At the r²SCAN level, YV7O19 [P63mc] shows a V/N of 20.2 Å^3/atom.

At the r2SCAN+rVV10 level, the MgCl2·2H2O(001) surface [C2/m, No. 12] shows a surface energy of 0.45 J/m2.

At the HSE level, tellurium(VI) oxide [Pnma, No. 62] shows a calculated minimum direct band gap of 2.94 eV, a calculated band-gap energy (incl. SOC) of 2.94 eV, a mass density of 6.20 g/cm3 and an energy above the convex hull of competing phases of 12 meV/atom. Experimentally, TeO3 (R-3c) has a band gap of 3.1 eV (reanalysis of a published diffuse reflectance spectrum). Experimentally, TeO3 (amorphous, α) has a density of 5.075 g/cm³ (289 K).

At the r²SCAN level, Nb12N13 [C2/m, No. 12] shows a formation energy of -1.32 eV per atom.

At the r²SCAN level, the GaCuBa(130) surface [C2/m, No. 12] (remark: perhaps lowered by a distortion) shows a surface energy of 0.60 J/m2.

At the r²SCAN level, Al8Lu3Tm [Pmmm, No. 47] shows a mass density of 6.43 g/cm3, an energy above the convex hull of competing phases of 41 meV/atom and a D(EF) of 0.32 per eV per atom.

At the RPBE level, the Pt23Ti3Mg2(117) surface [Pmmm, No. 47] (slab: large) shows an E_ads(H) from RPBE of -0.53 eV, a RPBE-calculated adsorption energy E_ads for OH of -0.56 eV and a RPBE adsorption energy difference ΔE_H − ΔE_OH of 0.03 eV.

According to r²SCAN, Re3InN6 [P6_322, No. 182] (elements: metals) has a formation energy of the most stable exchange antisite pair of 9.17 eV.